First-principles data

Bi14PdBr16 in P-1 was studied in r2SCAN+rVV10, where its volume per atom equals 34.5 A^3/atom. Experiment gives it a volume of 35.04 Å³/atom (diffraction).
Within DFT-r2SCAN, Ba5Nb3O13 in P-3 is found to have a volume per atom of 18.8 A^3/atom.
KY2Bi20Cu12O24Se10 in P4mm was studied in r2SCAN+rVV10, where its volume per atom equals 17.6 A^3/atom.
MgCdPtO4 in P1 was studied in DFT-r2SCAN, where its volume per atom equals 12.2 A^3/atom.
Within MS2, Mg5InSb4 in P-3m1 is found to have a volume per atom of 26.8 A^3/atom.
Within DFT-HSE06, V2O5 in Pnnm is found to have a volume per atom of 15.7 A^3/atom. In the lab, V2O5 (Pmmn) shows a volume of 12.80 Å³/atom (292 K, diffraction).
Sc2CrZrGe4Se12 in C2 was studied in r2SCAN+rVV10, where its volume per atom equals 24.8 A^3/atom.
Within DFT-r2SCAN, Ti5Si2Te2 in Cmce is found to have a volume per atom of 17.6 A^3/atom.
Mg30ZnFeO32 in P4/mmm was studied in r2SCAN+U, where its volume per atom equals 9.3 A^3/atom.
Within DFT-PBEsol, TaMo2Ga in P4/nmm is found to have a volume per atom of 15.7 A^3/atom.
Within DFT-r2SCAN, SrMg2As2 in Pnma is found to have a volume per atom of 25.0 A^3/atom.
NbReO6 in P-42_1m was studied in r2SCAN+rVV10, where its volume per atom equals 12.1 A^3/atom.
Na2Ir3O9 in Cmcm was studied in DFT-r2SCAN, where its volume per atom equals 12.1 A^3/atom.
Within DFT-r2SCAN, KTa3S6 in P-62m is found to have a volume per atom of 23.9 A^3/atom.
Ag2InTe3 in Imm2 was studied in DFT-r2SCAN, where its volume per atom equals 32.9 A^3/atom.
Within r2SCAN+U, Cu6Ge5O14(CO4) in P-1 is found to have a volume per atom of 16.1 A^3/atom.
Within DFT-r2SCAN, Al24SnGe4TcO48 in C2/m is found to have a volume per atom of 10.1 A^3/atom.
MgPt2Cu in P4/mmm was studied in DFT-r2SCAN, where its volume per atom equals 14.3 A^3/atom.
Pt3AgSn4 in P-3m1 was studied in DFT-r2SCAN, where its volume per atom equals 21.0 A^3/atom.
PbSb2O6-type CaSb2O6 in P-31m was studied in PBE0, where its volume per atom equals 13.4 A^3/atom. Experimentally, it has a volume of 13.27 Å³/atom (294 K, diffraction).
Lu2C in Fd-3m was studied in r2SCAN+D4, where its volume per atom equals 20.4 A^3/atom.
FeNi5Ga2 in P4/mmm was studied in DFT-r2SCAN, where its volume per atom equals 11.3 A^3/atom.
Y4HfN5 in P-3m1 was studied in DFT-r2SCAN, where its volume per atom equals 13.9 A^3/atom.
Within DFT-r2SCAN, Y8P3S4 in C2/m is found to have a volume per atom of 23.0 A^3/atom.